Calculated properties

crystal & space group & method & cell volume per atom [Å³ per atom] & expt. \\
\hline
CaUO$_{4}$ & R$\bar{3}$m & HSE & 12.6 & - \\
NaAl$_{5}$Ti$_{2}$O$_{12}$ & Pbam & r2SCANh & 10.1 & volume = 10.28 Å³/atom (diffraction) \\
Nb5AlSn2 & I4/mcm & r²SCAN & 18.5 & - \\
GeSiO$_{4}$ & P3$_{1}$21 & r²SCAN & 13.0 & - \\
Li2CuSb & F-43m & r2SCAN+rVV10 & 15.4 & - \\
BaSr$_{4}$O$_{5}$ & R$\bar{3}$m & r2SCAN+rVV10 & 17.7 & - \\
Ba$_{2}$ZnN$_{2}$ & I4/mmm & rev-vdW-DF2 & 22.2 & volume = 22.51 Å³/atom (diffraction) \\
Bi$_{10}$Te$_{3}$ & R$\bar{3}$m & r2SCAN+D4 & 35.7 & - \\
Hf$_{3}$PN & Cmcm & r²SCAN & 15.3 & - \\
yttrium gallium garnet (Y$_{3}$Ga$_{5}$O$_{12}$) & - & r2SCAN0 & 11.4 & volume = 11.55 Å³/atom (diffraction) \\
Mn$_{3}$AsH & P4/mmm & r²SCAN & 11.7 & - \\
Te$_{2}$SO$_{7}$ & Pmn2$_{1}$ & r2SCAN+rVV10 & 14.2 & volume = 14.33 Å³/atom (diffraction) \\
ZnBe3Se4 & P-43m & r²SCAN & 18.5 & - \\
antiperovskite Li$_{3}$OBr & - & r²SCAN & 12.3 & volume = 13.35 Å³/atom (diffraction) \\
tilasite (CaMg(AsO$_{4}$)F) & - & r²SCAN & 12.1 & volume = 12.11 Å³/atom (diffraction) \\
Sn$_{3}$SiO$_{8}$ & Immm & r²SCAN & 11.0 & - \\
K$_{2}$Cu$_{9}$CdV$_{6}$O$_{26}$ & Pm & r2SCAN+U & 12.3 & - \\
CdIn$_{2}$GeN$_{4}$ & Pmn2$_{1}$ & r2SCAN+rVV10 & 14.2 & - \\
NdHf$_{2}$N$_{3}$ & P$\bar{3}$m1 & r²SCAN & 13.1 & - \\
Y$_{3}$N$_{2}$ & R$\bar{3}$m & optB86b-vdW & 18.2 & - \\
MgB$_{4}$ & Pnma & LDA & 8.6 & volume = 9.04 Å³/atom (diffraction) \\
Al$_{2}$GeTe & I$\bar{4}$2d & r2SCAN+rVV10 & 26.5 & - \\
NaSr2UF8 & I4/mmm & r2SCAN+U & 15.7 & - \\
AlSbO$_{3}$ & R$\bar{3}$ & HSE06+D3 & 13.3 & - \\